compound & symmetry & case & method & result & lab value \\
\hline
In₂GaN₃ & Immm, no. 71 & - & PBEsol & B0 189 GPa & - \\
Ta₃Ru₂Ti & P4/mmm, no. 123 & - & PBEsol & calculated E_gap 0.00 eV & - \\
MgZn₂S₃ & P3m1, no. 156 & - & HSE06 & calculated minimum direct band gap 3.601 eV & - \\
rock-salt ScS & Fm-3m & - & PBEsol & density of states N(E) averaged over approximately EF ± 0.2 eV 0.505 states/eV per atom; average vF 7.534 10⁵ m/s; direction-averaged Drude plasma frequency 6.810 eV; (ρλ)_avg over directions 8.401 10⁻¹⁶ Ω m² & - \\
Ga₂NP & P4̄m2, no. 115 & - & PET-OMAD-S (machine-learned potential) & B0 114 GPa & - \\
Li3As & P63/mmc & on the lattice of Li3P & PBEsol+SOC & directional harmonic mean hole mass ⟨1/mh*⟩⁻¹ 0.473 m₀ & - \\
MgZnO₂ & P6̄m2, no. 187 & uniaxial strain ε = +1% along [11̄00] & PBEsol on HSE06 bands + SOC & mean mobility of electrons over crystal directions at 300 K 229.3 cm²/Vs; electron mobility along the stress direction at 300 K 241.3 cm²/Vs; electron mobility μe at 300 K averaged over directions normal to the stress axis 223.3 cm²/Vs & - \\
SnSiC₂ & P4̄m2, no. 115 & - & GW (G0W0@PBE) & calculated E_gap 1.70 eV & - \\
rock-salt SnTe & Fm3̄m, no. 225 & - & LDA & volume 30.0 Å^3/atom & volume = 31.45 Å³/atom (diffraction) \\
Zn₂SO & P4̄m2, no. 115 & - & LDA & volume 14.8 Å^3/atom & - \\
zinc-blende InP & F-43m & +2% biaxial strain in the (110) plane, other dimensions held & PBE0@PBE & calculated minimum direct band gap 1.634 eV & unstrained InP (cubic (-43m), F-43m): band gap = 1.35 eV \\
antifluorite Na₂S & Fm3̄m, no. 225 & - & PBEsol & average κL at 300 K 5.758 W/m·K; average lattice thermal conductivity of the isotopically pure crystal at 300 K 5.774 W/m·K & - \\